First-principles data

compound; symmetry; system; functional; remark; result; observed
InGeTe2; R-3m; -1.5% biaxial strain in the (0001) plane; BEEF-vdW; doubtful; energy relative to the unstrained cell 2.352 meV/atom; -
KN2P; Fd-3m; -; DFT-PBEsol; -; mean electron mass 0.48 electron masses; -
wurtzite ZnSe; P63mc; +1% uniaxial strain along [11-20]; DFT-r2SCAN; without LO-TO splitting; top optical phonon 213 cm⁻¹; unstrained ZnSe (zinc blende, F-43m): highest zone-centre phonon = 205 cm⁻¹ (powder, 300 K, Raman scattering)
AlGeSb; R-3m; lattice fixed to that of GaGeSb; DFT (LDA); -; density of states within about 0.2 eV of the Fermi level 0.112 states/eV per atom; -
AsBaCaIn2P; C2/m; -; TASK; -; mean electron mass 0.40 electron masses; -
Ca2In4NiPd; Amm2; -; DFT-PBEsol; -; volume 21.5 Å³ per atom; -
AgLiRh4; Pmmm; +1.2% shear, axes [010] and [001]; MACE-MPA-0 (machine-learned potential); without LO-TO splitting; top optical phonon 437 cm⁻¹; -
zirconium dialuminide (ZrAl2); P6/mmm; -4.5% [1-100] uniaxial strain; vdW-DF3-opt2; -; lowest optical phonon at the zone centre (negative if imaginary) 134.4 cm⁻¹; -
CaNi2Ga; P63/mmc; -; DFT-r2SCAN; -; density of states within about 0.2 eV of the Fermi level 0.571 states/eV per atom; -
ClCs2I3Zn; Immm; -; DFT-PBEsol; -; "transverse speed of sound in a polycrystal 1.019 km/s; elastic Debye temperature 100.5 K"; -
KS2Sb; C2/c; -0.75% [010] uniaxial strain; DFT-PBEsol; -; "energy relative to the unstrained cell 0.066 meV/atom; uniaxial stress, positive in tension -0.102 GPa"; -
AlB2Ga2Sb5; R3m; -; DFT-PBEsol; -; energy of formation 0.23 eV per atom; -